We ran PET-OMAD-S (machine-learned potential) on LuNi2Si2 (I4/mmm) and found that its V/N is 14.1 Å3/atom.
When TaSiC₂ (P3m1, #156) is calculated with PET-OMAD-S (machine-learned potential), the V/N is 12.2 Å3/atom.
We ran optB88-vdW on cubic ZrN and found that its V/N is 12.1 Å3/atom. In experiments on it, the volume is 11.99 Å³/atom (diffraction).
When PtCoO₂ (R-3m, #166) is calculated with DFT-PBEsol, the V/N is 10.1 Å3/atom.